Computed values

SnO2 [P6222], at 6 GPa by PBE → V/N 19.5 A^3/atom; vs experiment: SnO2 (P42/mnm) at ambient pressure: volume 11.91 Å³/atom (diffraction)
CuPt [P4/mmm], at 6 GPa by MEAM (force field) → V/N 13.1 A^3/atom
rhombohedral C5Ti4W [No. 166], +2.4% uniaxial strain along [0001] by GFN1-xTB (tight binding) → V/N 9.6 A^3/atom
monoclinic SSeZn2 [No. 8] by Stillinger-Weber (force field) → V/N 21.5 A^3/atom